First-principles data

r²SCAN+rVV10 gives SrAgTeCl (P4/nmm) an average volume per atom of 26 Å3/atom. DFT-r2SCAN gives LiInSi2O6 (Cc) an average volume per atom of 20 Å3/atom. When LiInSi2O6 (C2/c) is measured, the volume is 11.19 Å³/atom (diffraction). r²SCAN+rVV10 gives germania (GeO2) (P4_12_12, #92) an average volume per atom of 14 Å3/atom. In the lab, GeO2 (P42/mnm) shows a volume of 9.26 Å³/atom (diffraction). DFT-r2SCAN gives ThScPt2In (P42/mnm) (no spin) an average volume per atom of 22 Å3/atom. DFT-r2SCAN gives LiSc2Al3 (R-3m) an average volume per atom of 18 Å3/atom. DFT-r2SCAN predicts that Pb6As2S9 (P-3) has an average volume per atom of 27 Å3/atom. DFT-r2SCAN predicts that Ti4CoNi (P4/mmm, #123) has an average volume per atom of 14 Å3/atom. r²SCAN+D4 gives SbAsTe (Pc, #7) an average volume per atom of 30 Å3/atom. DFT-r2SCAN gives Ag3AlO4 (P-43n) an average volume per atom of 13 Å3/atom. DFT-r2SCAN gives Na4MnOF4 (R3m, #160) an average volume per atom of 12 Å3/atom. r²SCAN+rVV10 predicts that EuMgPBr (R-3m, #166) has an average volume per atom of 27 Å3/atom. r²SCAN+rVV10 gives SrCaBiS4 (P-1, #2) an average volume per atom of 25 Å3/atom.